Q: What does r2SCAN give for RuB [I41md]?
A: The incompressibility is 319 GPa.
In experiments on RuB (P-6m2), the bulk modulus is 261 GPa (powder).

Task: estimate the r2SCAN result for SrBeGe2O6 [C2/c].
Answer: valence-band separation E_v1 − E_v2 0.00 eV

Task: estimate the r²SCAN+rVV10 shifted to the HSE06 gap result for Tl2ThTe3 [C2/m].
Answer: computed absorption onset relative to the band gap 0.55 eV, photon energy hν at the 10 per micron onset of direct absorption 2.51 eV, α_direct at λ = 589 nm 0.00 per μm and ideal PCE at 0.5 μm absorber thickness (direct transitions only) 11.9 %

Task: estimate the r²SCAN+rVV10 result for La6ZnN2 [I4/mmm].
Answer: absorption cross section per unit volume of a small sphere in water from 400 to 700 nm 29 μm²/μm³ and absorption cross section per unit volume of a small sphere in water from 700 to 1350 nm 5.0 μm²/μm³

Task: estimate the r2SCAN result for Ti5Fe4Cu [P4/mmm].
Answer: Cu-site V_zz -1.57 ×10²¹ V/m², Cu quadrupolar asymmetry parameter η_Q 0.00, magnitude of C_Q(Cu) 8.37 MHz and Cu NQR frequency ν_NQR (highest line) 4.18 MHz

Q: What does r²SCAN+rVV10 give for K5Mn2S6 [C2/c]?
A: The 3p-projected electron count per K site in the occupied bands is 6.0, the VBM-referenced center of mass of the occupied K 3p partial DOS is -13.61 eV, the 3d-projected electron count per Mn site in the occupied bands is 5.4, the VBM-referenced center of mass of the occupied Mn 3d partial DOS is -2.91 eV, the 3p-projected electron count per S site in the occupied bands is 5.0 and the VBM-referenced center of mass of the occupied S 3p partial DOS is -2.32 eV.

Q: What does r2SCAN give for MgHfZn6 [Amm2] (remark: metallic, and in good metals electrons carry most of the heat)?
A: The Pugh's ratio B/G is 2.04, the longitudinal acoustic velocity is 4.42 km/s, the shear wave velocity is 2.41 km/s, the v_m is 2.69 km/s, the Θ_D is 319 K and the theoretical minimum κ_L is 0.82 W m⁻¹ K⁻¹.

Task: estimate the r2SCAN result for K3U2HfS6 [C2/m].
Answer: Hf-site V_zz -2.99 ×10²¹ V/m², Hf quadrupolar asymmetry parameter η_Q 0.27, magnitude of C_Q(Hf) 244 MHz and Hf NQR frequency ν_NQR (highest line) 51.9 MHz